DFT results

Within PBE, Na4AsBr (space group I4/mmm) (-1% biaxial strain in the (001) plane) (remark: without LO-TO splitting) is found to have a top zone-centre optical mode of 203 1/cm.
A sheet of Mo1 Te2 (+1% biaxial strain in its plane) was studied in LDA (remark: without LO-TO splitting), where its top zone-centre optical mode equals 300 1/cm.
Sb3 Sc1 Se2 Te4 (space group Pm, #6) was studied in PET-OMat-S+D3(BJ) (machine-learned potential) (remark: without LO-TO splitting), where its top zone-centre optical mode equals 222 1/cm.
L12 LaSn3 (space group Pm-3m) (+2.25% uniaxial strain along [001]) was studied in PBE (remark: without LO-TO splitting), where its top zone-centre optical mode equals 137 1/cm.
As1 Ga1 In1 P1 (space group P3m1, #156) (at 1 GPa) was studied in GFN1-xTB (tight binding) (remark: without LO-TO splitting), where its top zone-centre optical mode equals 327 1/cm.
Al1 O4 Ta1 (space group Cmmm, #65) (+3.6% shear strain between [100] and [001]) was studied in PET-OMAD-S (machine-learned potential) (remark: without LO-TO splitting), where its top zone-centre optical mode equals 832 1/cm.
Within PBEsol, H1 V1 (space group Fm$\bar{3}$m, #225) (on the lattice of NiH) (remark: without LO-TO splitting) is found to have a top zone-centre optical mode of 1371 1/cm.
Within PBEsol, K1 La1 O6 Ti2 (space group I$\bar{4}$2m, #121) (remark: without LO-TO splitting) is found to have a top zone-centre optical mode of 800 1/cm.
Within PET-MAD-S 1.6 (machine-learned potential), CuTe (space group F-43m) (remark: without LO-TO splitting) is found to have a top zone-centre optical mode of 191 1/cm.
Al2 Ba1 O6 Sn1 (space group R32, #155) was studied in MACE-MPA-0+D3(BJ) (machine-learned potential) (remark: without LO-TO splitting), where its top zone-centre optical mode equals 740 1/cm.
Within LDA, cubic SrTiO$_3$ (remark: without LO-TO splitting) is found to have a top zone-centre optical mode of 559 1/cm. Experimentally, it has a highest zone-centre phonon of 546.1 cm⁻¹ (cubic perovskite, single crystal, 300 K, FTIR reflectivity).
Within rigid-ion Morse (force field), O3 Sc2 (space group R$\bar{3}$c, #167) (-3% uniaxial strain along [1-100]) (remark: without LO-TO splitting) is found to have a top zone-centre optical mode of 772 1/cm. In the lab, unstrained O3 Sc2 (Ia-3) shows a highest zone-centre phonon of 669 cm⁻¹ (powder, Raman).
Within MACE-MPA-0+D3(BJ) (machine-learned potential), Ag1 Cu1 Se1 (space group Cmcm, #63) (+5.4% shear strain between [001] and [100]) (remark: without LO-TO splitting) is found to have a top zone-centre optical mode of 238 1/cm.
Fe1 Sb1 V1 (space group F$\bar{4}$3m, #216) was studied in LDA (remark: without LO-TO splitting), where its top zone-centre optical mode equals 295 1/cm.
Al2 Ga1 In1 Sb4 (space group P3m1, #156) (-3% biaxial strain in the (0001) plane) was studied in PET-MAD-S 1.6 (machine-learned potential) (remark: without LO-TO splitting), where its top zone-centre optical mode equals 332 1/cm.
Mg2MnZnO4 (space group P4mm) was studied in PBEsol (remark: not the ground state; without LO-TO splitting), where its top zone-centre optical mode equals 547 1/cm.
ordered Cs$_{0.5}$K$_{0.5}$Br (space group P$\bar{3}$m1, #164) (+1.5% biaxial strain in the (0001) plane) was studied in PBEsol (remark: without LO-TO splitting), where its top zone-centre optical mode equals 120 1/cm.
Within CHGNet 0.3.0 (machine-learned potential), a sheet of ordered AlSe$_{0.5}$S$_{0.5}$ (remark: without LO-TO splitting) is found to have a top zone-centre optical mode of 404 1/cm.
Within PET-OMat-S (machine-learned potential), W2MoO9 (space group Cmmm) (remark: without LO-TO splitting) is found to have a top zone-centre optical mode of 934 1/cm.
Cu5 Ni1 Sn2 (space group Pmm2, #25) was studied in SevenNet-0 (machine-learned potential) (remark: without LO-TO splitting), where its top zone-centre optical mode equals 209 1/cm.
Within PBEsol, Na2 Nb1 O6 Ta1 (space group R$\bar{3}$, #148) (remark: without LO-TO splitting) is found to have a top zone-centre optical mode of 922 1/cm.
Within PBE, B4 P1 Sb3 (space group P$\bar{4}$3m, #215) (remark: without LO-TO splitting) is found to have a top zone-centre optical mode of 653 1/cm.
Within RPBE, WSi2 (space group P4/mmm) (remark: without LO-TO splitting) is found to have a top zone-centre optical mode of 481 1/cm. When WSi2 (I4/mmm) is measured, the highest zone-centre phonon is 450 cm⁻¹ (film, Raman scattering).
Within PBE+D3(BJ), ordered GaTe$_{0.5}$Se$_{0.5}$ (space group P$\bar{6}$m2, #187) (at 2 GPa) (remark: without LO-TO splitting) is found to have a top zone-centre optical mode of 303 1/cm.